First-principles data

When diiron triselenide (Fe2Se3) in R-3c, No. 167 is calculated with DFT (r2SCAN), the formation energy from the elements is -0.1 eV/atom.

We ran HSE06+D3(BJ) on niobium(IV) sulfide (NbS2) in R3m, No. 160 (remark: doubtful: it includes the strain energy of another functional's geometry) and found that its formation energy from the elements is -1.2 eV/atom. Experimentally, NbS2 (phase not stated) has a formation enthalpy of -356 kJ/mol, or -1.23 eV/atom (298.15 K).

When HZn2BO4 in P21 is calculated with DFT (LDA) (remark: doubtful: it includes the strain energy of another functional's geometry), the formation energy from the elements is -1.9 eV/atom. Measurements on HZn2BO4 (P21) find a formation enthalpy of -3030 kJ/mol for Zn4B2H2O8, or -1.963 eV/atom (powder, solution calorimetry in hydrochloric acid).

We ran DFT (r2SCAN) on La8AgGa2 in C2/m and found that its formation energy from the elements is -0.3 eV/atom.

When GaAlZr10Hf2Sb4 in Imm2, No. 44 is calculated with DFT (PBEsol), the formation energy from the elements is -0.7 eV/atom.

When Sn2PbCaTeS3 in C2/m, No. 12 is calculated with DFT (PBEsol), the formation energy from the elements is -0.7 eV/atom.

We ran DFT (r2SCAN) on Al3Co2Ru in P4/mmm, No. 123 and found that its formation energy from the elements is -0.6 eV/atom.

We ran vdW-DF on AuPd2La in Pmma, No. 51 (remark: doubtful: it includes the strain energy of another functional's geometry) and found that its formation energy from the elements is -0.8 eV/atom.

We ran WC on Rh2O3(II)-type aluminium oxide (remark: doubtful: it includes the strain energy of another functional's geometry) and found that its formation energy from the elements is -3.1 eV/atom. In experiments on Al2O3 (rhombohedral, R-3c), the formation enthalpy is -3.4735 eV/atom (298 K).

When Pd2Pt4Mg2B in I4/mmm, No. 139 is calculated with DFT (r2SCAN), the formation energy from the elements is -0.7 eV/atom.

We ran SevenNet-0 (machine-learned potential) on thallium gallium selenide (TlGaSe2) in I4/mcm, No. 140 and found that its formation energy from the elements is -0.6 eV/atom.

When Mo8Nb in I4/mmm, No. 139 is calculated with hybrid DFT (HSE06), the formation energy from the elements is 0.0 eV/atom.

We ran r2SCAN+D4 on Zn2CdRb2S4 in C2/m, No. 12 and found that its formation energy from the elements is -1.1 eV/atom.

We ran r2SCAN+SOC on Cd2HgSSe2 in Cmc21 (remark: doubtful: it includes the strain energy of another functional's geometry) and found that its formation energy from the elements is -0.6 eV/atom.

When Al6Rh3Co2Ru in Pmm2, No. 25 is calculated with DFT (PBEsol), the formation energy from the elements is -0.9 eV/atom.

When Au2Ti2C in R-3m, No. 166 is calculated with BEEF-vdW (remark: doubtful: it includes the strain energy of another functional's geometry), the formation energy from the elements is -0.6 eV/atom.

When Np3YSb4 in Pm-3m, No. 221 is calculated with PET-OMat-S (machine-learned potential), the formation energy from the elements is -0.5 eV/atom.

When ScYGe2 in Pmc2_1, No. 26 is calculated with DFT (PBEsol), the formation energy from the elements is -0.9 eV/atom.

We ran DFT (LDA) on TaHfSSe3 in Pm, No. 6 (remark: doubtful: it includes the strain energy of another functional's geometry) and found that its formation energy from the elements is -1.1 eV/atom.

We ran PET-MAD-S 1.6 (machine-learned potential) on Ta4N5 in I4/m, No. 87 and found that its formation energy from the elements is -1.3 eV/atom.

We ran mBEEF on a sheet of CuRuBr6 in C2/m (1 layer) (remark: doubtful: it includes the strain energy of another functional's geometry) and found that its formation energy from the elements is -0.4 eV/atom.

When hexagonal SrNiO3 in P63/mmc is calculated with RPA@r2SCAN, the formation energy from the elements is -1.8 eV/atom.

We ran PET-OMat-S (machine-learned potential) on Ga3Ni3Zr2Hf in Amm2, No. 38 and found that its formation energy from the elements is -0.6 eV/atom.

When La3Pt2CuIn3 in P-62m is calculated with r2SCAN+SOC (remark: doubtful: it includes the strain energy of another functional's geometry), the formation energy from the elements is -0.9 eV/atom.

We ran hybrid DFT (HSE06) on Sr2BiSbO4BrCl in Pm and found that its formation energy from the elements is -2.1 eV/atom.

When Pb8Sc5Zr3 in Cm, No. 8 is calculated with hybrid DFT (HSE06) (remark: doubtful: it includes the strain energy of another functional's geometry), the formation energy from the elements is -0.3 eV/atom.

We ran BEEF-vdW on Sc2AgLiSe4 in I-4, No. 82 and found that its formation energy from the elements is -1.2 eV/atom.

When Ru2SrGe2 in I4/mmm, No. 139 is calculated with DFT (r2SCAN), the formation energy from the elements is -0.6 eV/atom.

We ran rev-vdW-DF2 on Pb4Sr2O4Br3Cl in P1, No. 1 and found that its formation energy from the elements is -1.8 eV/atom.

When InAlSc2N4 in Pm, No. 6 is calculated with DFT (r2SCAN), the formation energy from the elements is -1.3 eV/atom.

We ran BEEF-vdW on FeV4Ge3 in I4/mcm, No. 140 (remark: doubtful: it includes the strain energy of another functional's geometry) and found that its formation energy from the elements is -0.3 eV/atom.

When SnBa2P2 in P2_1/c, No. 14 is calculated with DFT (PBEsol), the formation energy from the elements is -0.8 eV/atom.